crystal, space group, case, method, remark, result, observed
hexagonal La2O3, P-3m1, ε_biax = +2% in the (0001) plane, DFT-PBE, without LO-TO splitting, ω_max(Γ) 424 cm⁻¹, "unstrained La2O3 (P-3m1): highest zone-centre phonon 408 cm⁻¹ (single crystal, Raman spectroscopy)"
ScMgSe2I, I-4m2, shear strain of +1.5% between the [001] and [100] directions, DFT-PBEsol, -, energy difference ΔE with respect to the unstrained lattice 0.219 meV/atom; shearing stress 0.161 GPa, -
ZrHfO4, Pc, -, GLLB-SC, doubtful, hole conductivity effective mass (directional harmonic mean) 3.625 m_e, -
HfGe2TiO8, C2/m, ε_biax = -2% in the (010) plane, DFT-HSE06, -, computed minimum direct band gap 3.164 eV, -